{"formula": "ordered GaP₀.₄Sb₀.₆", "sg": "Imm2", "case": "(100) facet, film thickness 4.1 Å", "measured": "GaP0.4Sb0.6 (alloy, zinc blende, F-43m): band gap = 1.04 eV (film, 300 K, spectroscopic ellipsometry)", "xc": "DFT (PBEsol)", "calculated Eg^dir [eV]": 1.386}
{"formula": "Mg₂Pt₆B", "sg": "Fm3̄m", "xc": "optB86b-vdW", "density of states within about 0.4 eV of the Fermi energy [states/eV per atom]": 0.491}
{"formula": "InP", "case": "(110) facet, film thickness 10.4 Å", "measured": "surface energy = 0.86 J/m² (single crystal, (110) face, indentation bend fracture)", "xc": "mBEEF", "remark": "doubtful: it includes the strain energy of another functional's geometry", "γ_surf [J m⁻²]": 0.7}
{"formula": "SnGeSiO₆", "sg": "P312", "case": "(112̄0) facet, film thickness 9.6 Å", "xc": "HSE06 hybrid DFT", "E_vac − E_VBM [eV]": 9.0}
{"formula": "beta-Ta₂N", "case": "(112̄0) facet, film thickness 10.5 Å", "xc": "DFT (PBEsol)", "γ_surf [J m⁻²]": 3.5}
{"formula": "ordered Ba₀.₅Sr₀.₅Hg₂", "sg": "F4̄3m", "xc": "r2SCAN meta-GGA", "volume [Å³/atom]": 29}
{"formula": "ordered Cd₀.₆Hg₀.₄Se₀.₂Te₀.₈", "sg": "Imm2", "case": "(100) facet, film thickness 6.8 Å", "xc": "PBEsol+D3(BJ)", "calculated Eg^dir [eV]": 1.244}
{"formula": "Ba₅Pd₂Bi", "sg": "Fmmm", "case": "neutral Ba vacancy (14-fold site), 32-atom cell, chemical potentials of the pure elements", "xc": "DFT (PBEsol)", "defect formation enthalpy ΔHf [eV]": 0.5}
{"formula": "Ca6GaAl", "sg": "I4/mmm", "xc": "r2SCAN meta-GGA", "volume [Å³/atom]": 34}
{"formula": "Cs2SeS2", "sg": "Cmc21", "case": "Cl substituting for S, 1 in 12", "xc": "DFT (PBEsol)", "remark": "doubtful", "calculated largest gap near EF [eV]": 0.645}
{"formula": "CaY2Pd", "sg": "P4/mmm", "xc": "r2SCAN meta-GGA", "remark": "doubtful", "average Fermi velocity [10⁵ m/s]": 3.645}
{"formula": "Ta₈Pd", "case": "film, in (100) orientation,, thickness ~10 Å, V replacing the outermost Ta atoms", "xc": "DFT (PBEsol)", "magnetic moment per atom [μ_B/atom]": 0.4}
{"formula": "CuZn₂Al", "case": "film, in (100) orientation,, ca. 9 Å thick, in the ordered crystal's own setting, outermost Al sites occupied by Ga", "xc": "r2SCAN meta-GGA", "remark": "doubtful", "density of states within about 0.2 eV of the Fermi energy [states/eV per atom]": 0.287}
{"formula": "Cu2FeAlO4", "sg": "P-3m1", "xc": "PBEsol+DMFT", "largest lasting magnetic moment of any d shell in the paramagnetic regime [Bohr magnetons]": 4.713, "max. d-shell μ_inst [Bohr magnetons]": 4.740}
{"formula": "Y2Cu7Al", "sg": "P-4m2", "case": "Li substituting for Cu (site 2 of 5), 1 in 28", "xc": "GAM", "density of states within about 0.4 eV of the Fermi energy [states/eV per atom]": 0.553}
{"formula": "CoIn₂", "sg": "Fddd", "case": "(010) facet, film thickness 9.4 Å", "xc": "WC", "density of states within about 0.2 eV of the Fermi energy [states/eV per atom]": 0.824, "spin polarization near EF [%]": -37.50, "maximum spin magnetic moment on a single atom [Bohr magnetons]": 0.905}
{"formula": "CaSnO3", "sg": "R-3", "case": "Au substituting for Sn, 12.5% Au", "measured": "undoped CaSnO3 (R-3): band gap = 4.4 eV (powder, optical absorption)", "xc": "HSE06 hybrid DFT", "calculated largest gap near EF [eV]": 2.126, "calculated E_LUMO − E_HOMO [eV]": 2.126, "total spin moment ms of the cell [Bohr magnetons]": 1, "maximum spin magnetic moment on a single atom [Bohr magnetons]": 0.369}
{"formula": "ordered Sc₀.₅Al₀.₅N", "sg": "P3m1", "case": "(112̄0) facet, film thickness 8.3 Å", "xc": "HSE12", "electron affinity [eV]": 1.7}
{"formula": "Y₂Ni₄CuP₃", "sg": "P4̄m2", "xc": "TASK", "density of states within about 0.4 eV of the Fermi energy [states/eV per atom]": 0.488}
{"formula": "ordered CdSe₀.₆Te₀.₄", "sg": "Cm", "case": "P on the Te site (site 1 of 2), 1 out of 6", "xc": "DFT-LDA", "remark": "doubtful: it includes the strain energy of another functional's geometry", "substitutional energy [eV]": 1.2}
{"formula": "SrNiCu₂", "sg": "R3m", "case": "(112̄0) facet, film thickness 6.2 Å", "xc": "PET-OMat-S (machine-learned potential)", "γ_surf [J m⁻²]": 1.1}
{"formula": "YbCuSb₂", "sg": "P4/nmm", "xc": "r2SCAN meta-GGA", "remark": "doubtful", "density of states within about 0.2 eV of the Fermi energy [states/eV per atom]": 0.914}
{"formula": "Rb₂NaRuF₆", "sg": "Fm3̄m", "case": "(110) facet, film thickness 6.0 Å", "xc": "DFT (PBEsol)", "E_vac − E_VBM [eV]": 3.7}
{"formula": "ordered Mg₀.₅Cd₀.₅GeP₂", "sg": "I4̄", "case": "Se on the P site, 1 out of 16", "xc": "HSE06 hybrid DFT", "calculated largest gap near EF [eV]": 1.441, "calculated E_LUMO − E_HOMO [eV]": 0.000}
{"formula": "AlB2", "case": "(10-11) film, about 10 Å thick, with In for the outermost Al", "xc": "sX-LDA", "density of states within about 0.2 eV of the Fermi energy [states/eV per atom]": 0.135}
{"formula": "Ga6AlP7", "sg": "Imm2", "case": "Se substituting for P (site 4 of 4), 1 in 14", "xc": "AM05", "calculated largest gap near EF [eV]": 1.360, "calculated E_LUMO − E_HOMO [eV]": 0.000}
{"formula": "Sr2CuO2Br", "sg": "R-3m", "xc": "r2SCAN+SOC", "calculated Eg [eV]": 2.8}
{"formula": "CuAu-type CuInS₂", "case": "Zn on the In site, 1 out of 8", "xc": "r2SCAN meta-GGA", "a-axis lattice constant [Å]": 3.903, "c lattice constant [Å]": 5.475, "average bond length at the dopant site (4 nearest neighbors) [Å]": 2.347, "volumetric strain based on volume per atom [%]": -1.720}
{"formula": "NbB₂", "sg": "P3̄m1", "case": "Ge on the Nb site, 1 out of 18", "xc": "r2SCAN+D3(BJ)", "substitutional energy [eV]": 5.6}
{"formula": "LaFeCN", "sg": "P4/nmm", "case": "(100) facet, film thickness 5.4 Å", "xc": "DFT (PBEsol)", "magnetic moment per atom [μ_B/atom]": 0.3}
{"formula": "Pt₂Co₃Cu₃", "sg": "C222", "xc": "MACE-MPA-0 (machine-learned potential)", "θD from the mean sound velocity [K]": 344.7}
{"formula": "GaAl₂P₃", "sg": "C222₁", "xc": "HSE06 hybrid DFT", "volume [Å³/atom]": 20}